HSE06 predicts that monoclinic Na₂LaBiTeS₃ (Pm) has a theoretical band gap of 2.44 eV.
HSE06 gives orthorhombic magnesium orthostannate (Pbam) a theoretical band gap of 4.70 eV.
PBEsol0 gives tetragonal silicon(IV) oxide (I4̄2d) a theoretical band gap of 8.46 eV. As measured, SiO2 (phase not stated) has a band gap of 9.0 eV (300 K).
HSE12 predicts that hexagonal MnIn (P6/mmm) (+2% uniaxial strain along [11-20]) has a theoretical band gap of 0.00 eV.
HSE06 gives YNbSe4 (C2/c) a theoretical band gap of 0.34 eV.
LDA (VWN) gives tetragonal ZrTiSi (I4/mmm) a theoretical band gap of 0.00 eV.
r2SCAN gives monoclinic MgZn₃SeSTe₂ (Pm) a theoretical band gap of 1.48 eV.
SOGGA11 predicts that chalcopyrite silver aluminium diselenide has a theoretical band gap of 1.48 eV. In the lab, it shows a band gap of 2.55 eV (chalcopyrite).
HSE12s gives tetragonal Y₂HfInN (P4/mmm) a theoretical band gap of 0.00 eV.
HSE06 gives trigonal MgZn₂S₃ (P3m1) a theoretical band gap of 3.43 eV.
HSE06 gives tetragonal NiAg₂ (I4/mmm) a theoretical band gap of 0.00 eV.
HSE06+D3 predicts that rhombohedral CIN (R3m) (at 4 GPa) has a theoretical band gap of 5.15 eV.
r2SCAN0 gives rhombohedral LiLaNI (R3m) a theoretical band gap of 4.05 eV.
HSE06 predicts that orthorhombic Pb₂MgSSe₂ (Imm2) (+1.5% uniaxial strain along [100], other dimensions held) has a theoretical band gap of 1.12 eV.
HSE12 gives chalcopyrite zinc tin diphosphide a theoretical band gap of 1.99 eV. Measurements on it find a band gap of 1.45 eV (chalcopyrite).
HSE06 predicts that rock-salt GaN (Fm-3m) has a theoretical band gap of 1.87 eV. Experimentally, GaN (P63mc) has a band gap of 3.39 eV (300 K).
RS-DDH predicts that defect stannite ZnIn2Se4 (I-42m) has a theoretical band gap of 1.84 eV. In experiments on ZnIn2Se4 (I-42m), the band gap is 1.82 eV (film, 293 K, optical absorption).
HISS predicts that KClF6 (R-3) (+1.5% uniaxial strain along [11-20]) has a theoretical band gap of 4.89 eV.
M06 gives rhombohedral Ir₄Sb₄Se₃S (R3) (on the lattice of Ir4Bi4Se3S) a theoretical band gap of 2.83 eV.
HSE06 predicts that tetragonal MgHgZn₂S₄ (I4̄2m) has a theoretical band gap of 2.68 eV.
DD-r2SCANH predicts that orthorhombic potassium calcium bromide (Cmcm) (-0.75% biaxial strain in the (001) plane) has a theoretical band gap of 7.41 eV.
HLE16 predicts that rhombohedral Cd₃S₂Se (R3m) has a theoretical band gap of 2.07 eV.
HSE06+D3 predicts that CdI2-type silicon(IV) sulfide (+1.5% biaxial strain in the (0001) plane) has a theoretical band gap of 2.31 eV.
HSE06 gives tetragonal Zr₂AgAl (P4/mmm) (+1% uniaxial strain along [110]) a theoretical band gap of 0.00 eV.
optB88-vdW predicts that monoclinic NaInZrSe₃ (P2₁/m) has a theoretical band gap of 0.36 eV.
SOGGA predicts that tetragonal Rh₅Zn (P4/mmm) has a theoretical band gap of 0.00 eV.
DSH predicts that monoclinic Cs₂Au₂Zn₂TeSe₃ (Cm) has a theoretical band gap of 3.38 eV.
HSE06 predicts that In4NSb3 (Pmm2) has a theoretical band gap of 0.00 eV.
HSE06 predicts that Sr3Ca3CoCu2Al3 (Cm) (at 1 GPa) has a theoretical band gap of 0.00 eV.
HSE06 gives tetragonal Fe₆AlGaSi₄ (I4/mmm) (+3% uniaxial strain along [001]) a theoretical band gap of 0.00 eV.
PBEsol predicts that rhombohedral Cu₂In (R3m) (on the lattice of Ag2In) has a theoretical band gap of 0.00 eV.
GW (G0W0@HSE06) gives antimonselite (diantimony triselenide) a theoretical band gap of 1.46 eV. Measurements on Sb2Se3 (Pnma) find a band gap of 1.2 eV (orthorhombic, 0 K, approximate).